DFT results

| crystal | space group | theory | incompressibility [GPa] | measured |
|---|---|---|---|---|
| gray arsenic | R-3m | PET-OMAD-S (machine-learned potential) | 53 | bulk modulus = 41.2 GPa (single crystal, single-crystal X-ray diffraction in helium at room temperature) |
| CuGe2Bi3 | Imm2 | PET-MAD-S 1.6 (machine-learned potential) | 46 | - |
| CdAuCuSiTe4 | I-4 | PET-OMAD-S (machine-learned potential) | 53 | - |
| Cd5SSe3Te | I4mm | PET-OMAD-S (machine-learned potential) | 60 | - |